Within HSE06, Li₅Cu (space group Amm2) is found to have a calculated VBM–CBM gap of 0.00 eV.

Within r2SCAN, Be₂Sn₂P₂BiSb (space group P1) is found to have a calculated VBM–CBM gap of 0.19 eV.

The (010) surface plane of Y₆Rh₅Pd (space group Cmmm) (slab thickness = 14.4 Å) was studied in HISS, where its calculated VBM–CBM gap equals 0.00 eV.

The (110) surface plane of Ir₃CuAl₄ (space group P4/mmm) (slab thickness = 8.4 Å) was studied in HSE06, where its calculated VBM–CBM gap equals 0.00 eV.

NaAlSi (space group P4/nmm) was studied in r2SCAN+D3(BJ), where its calculated VBM–CBM gap equals 0.00 eV. In experiments on NaAlSi (P4/nmm), the band gap is 0 eV (a metal, no gap).

Within HISS, the (112̄0) surface plane of ZrTa₂NbN₄ (space group P6̄m2) (slab thickness = 7.5 Å) is found to have a calculated VBM–CBM gap of 0.00 eV.

Within rVV10, LaHI₂ (space group Cmcm) is found to have a calculated VBM–CBM gap of 2.81 eV.

Cu₂HgSnSe₂S₂ (space group Fmm2) was studied in HSE12, where its calculated VBM–CBM gap equals 0.86 eV.

Within HSE06, the (100) surface plane of Zr₂Si (space group I4/mmm) (slab thickness = 5.8 Å) is found to have a calculated VBM–CBM gap of 0.00 eV. In experiments on bulk Zr2Si (tetragonal, I4/mcm), the band gap is 0 eV (metallic, no gap).

A film with its surfaces parallel to the (110) planes of Ti₂TaIr (roughly 9 Å in thickness, outermost Ir sites occupied by Rh) was studied in LDA, where its calculated VBM–CBM gap equals 0.00 eV.

The (001) surface of SmOF (space group Pnma) (3.4 Å film) was studied in HSE12, where its calculated VBM–CBM gap equals 5.38 eV.

Within HSE06, the (010) surface of CaYCuTe3 (space group P21/m) (6.3 Å film) is found to have a calculated VBM–CBM gap of 0.96 eV.

Within HSE06, V₄Rh₅ (space group I4/mmm) is found to have a calculated VBM–CBM gap of 0.00 eV.

Within HISS+SOC, the (010) surface plane of HfZrSn (space group Pnma) (slab thickness = 9.6 Å) is found to have a calculated VBM–CBM gap of 0.00 eV.

Within r2SCAN, the (112̄0) surface plane of InSn (space group P6̄m2) (slab thickness = 9.7 Å) is found to have a calculated VBM–CBM gap of 0.00 eV. Experiment gives bulk InSn (phase not stated) a band gap of 0 eV (a metal, no gap).

The (112̄0) surface plane of MgHgZn₂Te₄ (space group P3m1) (slab thickness = 4.4 Å) was studied in HSE06, where its calculated VBM–CBM gap equals 3.13 eV.

Within HSE12, the (010) surface plane of α-HGaO₂ (slab thickness = 5.9 Å) is found to have a calculated VBM–CBM gap of 5.30 eV. As measured, HGaO2 (Pnma) has a band gap of 4.9 eV (nanostructure, UV-vis absorption).

The (101̄1) surface plane of CaZn₂Sb₂ (space group P3̄m1) (slab thickness = 6.8 Å) was studied in PBEsol, where its calculated VBM–CBM gap equals 0.48 eV. As measured, bulk CaZn2Sb2 (P-3m1) has a band gap of 0.26 eV (polycrystal, thermal gap from the Seebeck maximum).

Within LDA, the (001) surface of V11Co (space group Immm) (12.3 Å film) is found to have a calculated VBM–CBM gap of 0.00 eV.

Within rVV10, a freestanding sheet of HfTa₂Se₆ (space group C2/m) (2 layers thick) is found to have a calculated VBM–CBM gap of 0.00 eV.

NbMo₃ (space group Fm3̄m) was studied in HSE06, where its calculated VBM–CBM gap equals 0.00 eV.

The (101) surface of LaCoSb2 (space group P4/nmm) (8.0 Å film) was studied in PBEsol, where its calculated VBM–CBM gap equals 0.00 eV.

Within PBEsol+DMFT, the (001) surface plane of Mo₂Pd₃ (space group I4/mmm) (slab thickness = 9.9 Å) is found to have a calculated VBM–CBM gap of 0.00 eV.

Y₃Ge₂Si₂ (space group C2/m) was studied in HSE06, where its calculated VBM–CBM gap equals 0.00 eV.

Within HISS, Ta (space group Fd3̄m) is found to have a calculated VBM–CBM gap of 0.00 eV. Experimentally, Ta (phase not stated) has a band gap of 0 eV (a metal, no gap).

A freestanding sheet of HfVSnS₆ (space group Cm) (1-layer) was studied in GW (G0W0 from r2SCAN), where its calculated VBM–CBM gap equals 1.13 eV.

Within PBEsol+DMFT, TaRuAu (space group I4mm) is found to have a calculated VBM–CBM gap of 0.00 eV.

Within HSE12s, the (010) surface plane of Rb₂PdO₂ (space group Immm) (slab thickness = 12.3 Å) is found to have a calculated VBM–CBM gap of 1.84 eV.

The (010) surface plane of Pb₄Cd₂S₃Se₃ (space group C2/m) (slab thickness = 18.5 Å) was studied in HSE06, where its calculated VBM–CBM gap equals 1.04 eV.

The (101) surface plane of Tl₂PtCl₄Br₂ (space group I4/mmm) (slab thickness = 22.8 Å) was studied in HISS, where its calculated VBM–CBM gap equals 3.06 eV.

Within HSE06, the (100) surface of Pt5Cu4 (space group I4/mmm) (12.1 Å film) is found to have a calculated VBM–CBM gap of 0.00 eV.

Within HISS, the (0001) surface of Au2Ga2Sn (space group P63/mmc) (12.8 Å film) is found to have a calculated VBM–CBM gap of 0.00 eV.